Computed values

DFT (r2SCAN) predicts that Li2CeN2 [P-3m1] (remark: without LO-TO splitting) has a top zone-centre optical mode of 539 cm⁻¹.
r2SCAN+U predicts that MnO7P2 [P-1, #2] (remark: without LO-TO splitting) has a top zone-centre optical mode of 1218 cm⁻¹.
DFT (r2SCAN) gives orthorhombic lithium thioindate (remark: without LO-TO splitting) a top zone-centre optical mode of 380 cm⁻¹. Experiment gives it a highest zone-centre phonon of 400.4 cm⁻¹ (single crystal, polarized infrared reflectivity fit).
r2SCAN+rVV10 gives CsPt2Se3 [R-3m, #166] (remark: without LO-TO splitting) a top zone-centre optical mode of 228 cm⁻¹.
r2SCAN+rVV10 predicts that β-K2SO4-type rubidium tetrabromozincate (remark: has imaginary modes; without LO-TO splitting) has a top zone-centre optical mode of 235 cm⁻¹.
DFT (r2SCAN) gives B2Cr2Ni [Immm, #71] (remark: without LO-TO splitting) a top zone-centre optical mode of 866 cm⁻¹.
r2SCAN+rVV10 predicts that BaSnTe2 [P21/c] (remark: without LO-TO splitting) has a top zone-centre optical mode of 154 cm⁻¹.
r2SCAN+rVV10 predicts that Cl3RbSr [Pnma, #62] (remark: without LO-TO splitting) has a top zone-centre optical mode of 240 cm⁻¹.
r2SCAN+U+rVV10 predicts that F6InSnV [P1, #1] (remark: without LO-TO splitting) has a top zone-centre optical mode of 537 cm⁻¹.
DFT (r2SCAN) predicts that CrMgS4Y [Imma, #74] (remark: without LO-TO splitting) has a top zone-centre optical mode of 375 cm⁻¹.
r2SCAN+rVV10 predicts that Cs2Cu2Se4Ti [P4_2/mcm, #132] (remark: without LO-TO splitting) has a top zone-centre optical mode of 348 cm⁻¹.
DFT (r2SCAN) gives O4PdZn2 [P4_122, #91] (remark: without LO-TO splitting) a top zone-centre optical mode of 629 cm⁻¹.
r2SCAN+U+rVV10 predicts that Tl2Mn(SO4)2·6H2O [P2_1/c, #14] (remark: without LO-TO splitting) has a top zone-centre optical mode of 3482 cm⁻¹.
r2SCAN+U gives Bi2O5V [Ama2, #40] (remark: has imaginary modes; without LO-TO splitting) a top zone-centre optical mode of 941 cm⁻¹.
DFT (r2SCAN) gives CaP2Si [I-42d, #122] (remark: has imaginary modes; without LO-TO splitting) a top zone-centre optical mode of 506 cm⁻¹.
DFT (r2SCAN) predicts that rhombohedral barium bismuthate [R-3, #148] (remark: has imaginary modes; without LO-TO splitting) has a top zone-centre optical mode of 520 cm⁻¹. Measurements on BaBiO3 (breathing-distorted perovskite, C2/m) find a highest zone-centre phonon of 565 cm⁻¹ (Raman scattering).